DFT results

Ni4TiSnO8 (F-43m, #216) / rigid-ion Morse (force field) (remark: not the ground state) / volume: 11 Å³/atom
Ca2SbPO6 (Fm-3m) / MACE-MPA-0 (machine-learned potential) / lowest optical phonon at the zone centre (negative if imaginary): -211.9 cm⁻¹
Pb3SnTi2O9 (Cmmm, #65) / PBEsol / computed band gap: 2.3 eV
rock-salt sodium chloride (Fm-3m, #225) / PBEsol (remark: doubtful; without LO-TO splitting) / highest zone-center phonon: 167 cm-1 [lab value: NaCl (Fm-3m): highest zone-centre phonon = 164 cm⁻¹ (film, far-infrared transmission)]
Pt4Pd (R-3m), +1.6% biaxial strain in the (0001) plane, other dimensions held / SCAN / computed band gap: 0.0 eV
SnSe2 (tin diselenide), nanosheet / PET-OMAD-S (machine-learned potential) (remark: without LO-TO splitting) / highest zone-center phonon: 256 cm-1
La2TiGaO6 (P4/mmm), at 15 GPa / r²SCAN+D3(BJ)-ATM / computed band gap: 0.0 eV
In3AlN4 (Cm, #8), +1.5% biaxial (001) strain at constant perpendicular cell length / r2SCAN / mean distance to the nearest neighbour: 2.040 Å / shortest distance from N to its first shell of neighbours: 1.929 Å / longest distance from N to its first shell of neighbours: 2.243 Å